Calculated properties

tetragonal InGa3Al2N6 (No. 115), Sc-on-In substitution, site fraction 1/4 by SevenNet-0+D3(BJ) (machine-learned potential) → substitution energy -3.50 eV
trigonal HfZrS2Se2 (No. 156), As-on-S substitution (next to 3 Hf), biaxial ε_∥ = +2.4% on (0001), doping level 1/8 by PBE+D3(BJ) (remark: doubtful) → net spin moment of the cell 0.189 μB, largest spin moment on one atom 0.040 μB
CsCl-type CsI, (110) surface plane, 9.9 Å slab by PBE+rVV10L → electron affinity 1.74 eV; vs expt.: CsI (Pm-3m): electron affinity = 0.1 eV
trigonal Ge3Sn (No. 164), (10-10) surface plane, 14.4 Å film with H-terminated surfaces by r2SCAN meta-GGA → ionization energy 4.36 eV
VTaO4 (Cmmm), (010) surface, 6.7 Å film by GGA-PBEsol → net moment 0.33 μB/atom
orthorhombic SnSeS (No. 74), (110) surface plane, 5.3 Å slab by DFT-LDA (remark: doubtful: it includes the strain energy of another functional's geometry) → surface energy 0.44 J/m2
In2PAs (P-4m2) by SevenNet-0 (machine-learned potential) → volume 27.7 Å³/atom
elpasolite Cs2NaYF6 by GGA-PBE → lattice constant a 9.190 Å; vs expt.: a = 9.056 Å (cubic elpasolite)
triclinic Ba2SrSi6 (No. 2), Rb-on-Ba substitution, site fraction 1/8 by r2SCAN meta-GGA → substitution energy 1.55 eV
orthorhombic SnGeSe2 (No. 26), isolated sheet, 3 layers thick by HSE06@PBE (remark: doubtful) → electron affinity 4.05 eV
rock-salt YN (Fm-3m), neutral Li interstitial, 32-atom cell by DFT-LDA (remark: doubtful) → net spin moment of the cell 0.000 μB, largest spin moment on one atom 0.000 μB
trigonal Pt2Ga3 (No. 164), Au-on-Pt substitution, site fraction 1/12 by r²SCAN+rVV10 (remark: doubtful) → substitution energy 1.26 eV
orthorhombic VW (No. 65), Ti-on-vanadium substitution, Ti doping level: 25% by GGA-PBE → density of states within about 0.4 eV of the Fermi level 1.049 states/eV per atom
rhombohedral TiRh (No. 166), (11-20) surface plane, 7.3 Å slab by GGA-PBEsol → mean distance to the nearest neighbour 2.556 Å, distance between the film's outermost nuclei 5.860 Å, shortest distance between two atoms 2.486 Å
rhombohedral Mg2GeSiO6 (No. 146), Bi-on-Mg substitution (site 2 of 2), site fraction 1/8 by PET-OMat-S (machine-learned potential) → substitution energy 6.83 eV
orthorhombic Al3P2As (No. 44) by WC (remark: doubtful: it includes the strain energy of another functional's geometry) → energy of formation -0.55 eV/atom
tetragonal K2BiSbO6 (No. 123) by GGA-PBEsol → calculated band gap 0.00 eV
monoclinic Sn3Si11C2 (No. 8) by GGA-PBE → energy of formation 0.35 eV/atom
zinc-blende SiGe by GFN1-xTB (tight binding) → highest zone-centre vibration of the computed cell 332.1 cm⁻¹, energy of mixing from Ge and Si in the Fd-3m structure -50.24 meV/atom
PdAuSn2 (P-3m1), (11-20) surface, 4.2 Å film by GGA-PBEsol → work function 4.42 eV
orthorhombic WGe2SiO8 (No. 35), neutral O-site vacancy (site 3 of 4), periodic cell with 24 atoms by r2SCAN meta-GGA → density of states within about 0.4 eV of the Fermi level 0.207 states/eV per atom
HfZrO3Te, neutral Hf-site vacancy in a sheet, 24-atom host supercell, chemical potentials taken from the elemental phases by MACE-MPA-0+D3(BJ) (machine-learned potential) → defect formation energy 7.25 eV
rhombohedral TaNbFe4Al2 (No. 166), (11-20) surface plane, 8.4 Å slab by GGA-PBEsol (remark: doubtful: it includes the strain energy of another functional's geometry) → surface energy 3.00 J/m2
YAgF4 (R-3m), (11-20) surface, 4.0 Å film by GGA-PBE → calculated smallest direct gap 2.902 eV
orthorhombic Na3LiBr2Cl2 (No. 35) by PET-OMat-S (machine-learned potential) → energy of formation -1.77 eV/atom
orthorhombic BaHfTe3 (No. 62), (100) surface plane, 8.0 Å slab by GGA-PBE → calculated band gap 0.92 eV
Mn2AlB2 MAB phase by DFT-LDA → net moment 0.04 μB/atom
WC-type NbN (No. 187), at a (0001) biaxial strain of +1.5% by GGA-PBE → density of states within about 0.4 eV of the Fermi level 0.139 states/eV per atom
orthorhombic SiC (No. 51) by MACE-MPA-0 (machine-learned potential) → volume 10.7 Å³/atom; vs expt.: SiC (R3m): volume = 10.33 Å³/atom (diffraction)
InAlN2 (R3m) by GGA-PBEsol → highest zone-centre vibration of the computed cell 714.4 cm⁻¹
θ-Al2O3 (No. 12) by HSE06 hybrid DFT → calculated band gap 6.46 eV; vs expt.: band gap = 7.4 eV (θ)
rock-salt ScN (Fm-3m), (110) surface, 11.2 Å film by RPBE → work function 3.01 eV